First-principles data

Q: What does PBE give for NaLiS in P63/mmc (remark: without LO-TO splitting)?
A: The highest optical phonon frequency at Γ is 430 cm⁻¹.

Task: estimate the PET-MAD-S 1.6+D3(BJ) (machine-learned potential) result for In3GaSe2S2 in P3m1 (remark: without LO-TO splitting).
Answer: highest optical phonon frequency at Γ 298 cm⁻¹

Q: What does PBE give for TiTa in Cmmm (-2.4% uniaxial strain along [100]) (remark: without LO-TO splitting)?
A: The highest optical phonon frequency at Γ is 167 cm⁻¹.

Task: estimate the PBE result for nickel disilicide (NiSi2) in Fm-3m (biaxial ε∥ = -1.5%, (001) plane) (remark: without LO-TO splitting).
Answer: highest optical phonon frequency at Γ 330 cm⁻¹

Experimentally, unstrained MoS2 (P63/mmc) has a highest zone-centre phonon of 470 cm⁻¹ (300 K, infrared reflectivity).
Task: estimate the PBE+D3(BJ) result for 3R-MoS2 in R3m (+1.5% biaxial strain in the (0001) plane) (remark: without LO-TO splitting).
Answer: highest optical phonon frequency at Γ 456 cm⁻¹

Task: estimate the PET-OMat-S (machine-learned potential) result for Mn2CoPtNi4 in Pmm2 (remark: without LO-TO splitting).
Answer: highest optical phonon frequency at Γ 269 cm⁻¹

When unstrained Si (diamond cubic, Fd-3m) is measured, the highest zone-centre phonon is 520 cm⁻¹ (single crystal, micro-Raman).
Task: estimate the PET-OMAD-S (machine-learned potential) result for β-tin silicon (ε_[110] = +2.4%, uniaxial) (remark: without LO-TO splitting).
Answer: highest optical phonon frequency at Γ 328 cm⁻¹

Task: estimate the PBEsol result for Al3PAsSb in Cm (biaxial ε∥ = +1.5%, (001) plane) (remark: without LO-TO splitting).
Answer: highest optical phonon frequency at Γ 403 cm⁻¹

Q: What does PBE+D3(BJ) give for InGa3Se3S in P3m1 (biaxial ε∥ = +1%, (0001) plane) (remark: without LO-TO splitting)?
A: The highest optical phonon frequency at Γ is 306 cm⁻¹.

Task: estimate the PBE result for Pb2SeTe in R-3m (biaxial ε∥ = -0.5%, (0001) plane) (remark: without LO-TO splitting).
Answer: highest optical phonon frequency at Γ 119 cm⁻¹

Task: estimate the PET-OMat-S (machine-learned potential) result for Ba2HgMgO4 in P4/mmm (remark: without LO-TO splitting).
Answer: highest optical phonon frequency at Γ 607 cm⁻¹

Task: estimate the MACE-MPA-0 (machine-learned potential) result for Co6MnO8 in R-3m (remark: doubtful; without LO-TO splitting).
Answer: highest optical phonon frequency at Γ 567 cm⁻¹

Task: estimate the PBEsol result for LuBiGa2O6 in P4/mmm (remark: without LO-TO splitting).
Answer: highest optical phonon frequency at Γ 772 cm⁻¹

Q: What does rev-vdW-DF2 give for α-tungsten carbide (+1.2% shear deformation between [1-100] and [11-20]) (remark: without LO-TO splitting)?
A: The highest optical phonon frequency at Γ is 616 cm⁻¹.

Experimentally, unstrained La2O3 (P-3m1) has a highest zone-centre phonon of 408 cm⁻¹ (single crystal, Raman spectroscopy).
Q: What does PBEsol give for cubic lanthanum oxide ((111) plane strained biaxially by +2.4%, remaining dimensions unchanged) (remark: without LO-TO splitting)?
A: The highest optical phonon frequency at Γ is 481 cm⁻¹.

Task: estimate the PBEsol+D3(BJ)-ATM result for AlCu in P-6m2 (biaxial ε∥ = +1.6%, (0001) plane) (remark: without LO-TO splitting).
Answer: highest optical phonon frequency at Γ 330 cm⁻¹

Q: What does PET-OMat-S (machine-learned potential) give for Zr2TaNbN4 in P-6m2 (remark: without LO-TO splitting)?
A: The highest optical phonon frequency at Γ is 643 cm⁻¹.

Q: What does PBEsol+D3(BJ) give for Ga2AlAs3 in P3m1 (biaxial ε∥ = +3%, (0001) plane) (remark: without LO-TO splitting)?
A: The highest optical phonon frequency at Γ is 366 cm⁻¹.

Experimentally, unstrained ZrO2 (monoclinic, P21/c) has a highest zone-centre phonon of 757 cm⁻¹ (highest Raman-active mode, Raman spectroscopy).
Q: What does PBEsol give for anatase-type zirconia (at the lattice parameters of SnO2) (remark: without LO-TO splitting)?
A: The highest optical phonon frequency at Γ is 627 cm⁻¹.

Q: What does MACE-MPA-0 (machine-learned potential) give for WGeSiO6 in P2 (remark: without LO-TO splitting)?
A: The highest optical phonon frequency at Γ is 935 cm⁻¹.

Q: What does PBEsol give for rock-salt HfN in Fm-3m (remark: without LO-TO splitting)?
A: The highest optical phonon frequency at Γ is 511 cm⁻¹.

Task: estimate the rigid-ion Morse (force field) result for SrCaTiSnO6 in P4mm (remark: without LO-TO splitting).
Answer: highest optical phonon frequency at Γ 798 cm⁻¹

Q: What does PBEsol give for Sr2ZrTiO6 in P4mm (remark: without LO-TO splitting)?
A: The highest optical phonon frequency at Γ is 810 cm⁻¹.

Q: What does PBE give for PbSi4C5 in R3m ((0001) plane strained biaxially by -3.6%, remaining dimensions unchanged) (remark: without LO-TO splitting)?
A: The highest optical phonon frequency at Γ is 960 cm⁻¹.

Q: What does MACE-MPA-0 (machine-learned potential) give for Cd4ZnTe5 in Cm (remark: without LO-TO splitting)?
A: The highest optical phonon frequency at Γ is 159 cm⁻¹.

Task: estimate the PET-OMAD-S (machine-learned potential) result for cubic antiperovskite Ca3PbO (remark: without LO-TO splitting).
Answer: highest optical phonon frequency at Γ 280 cm⁻¹

Q: What does rigid-ion Morse (force field) give for ZnSiO3 in Pnma (remark: without LO-TO splitting)?
A: The highest optical phonon frequency at Γ is 938 cm⁻¹.

Experimentally, unstrained MgSiN2 (wurtzite-derived orthorhombic, Pna21) has a highest zone-centre phonon of 1026 cm⁻¹ (powder, Raman).
Q: What does PBEsol give for orthorhombic magnesium silicon nitride (ε_[010] = -1.2%, uniaxial) (remark: without LO-TO splitting)?
A: The highest optical phonon frequency at Γ is 948 cm⁻¹.

Q: What does PBE give for MgZn2O3 in P3m1 (remark: without LO-TO splitting)?
A: The highest optical phonon frequency at Γ is 565 cm⁻¹.

Q: What does PET-OMat-S (machine-learned potential) give for Ru4Pd in P-3m1 (remark: without LO-TO splitting)?
A: The highest optical phonon frequency at Γ is 260 cm⁻¹.

Task: estimate the SevenNet-0 (machine-learned potential) result for scandium tantalate (ScTaO4) in Cmmm (remark: without LO-TO splitting).
Answer: highest optical phonon frequency at Γ 764 cm⁻¹

Q: What does rVV10 give for MgHg3Zn2O6 in P3m1 (remark: without LO-TO splitting)?
A: The highest optical phonon frequency at Γ is 589 cm⁻¹.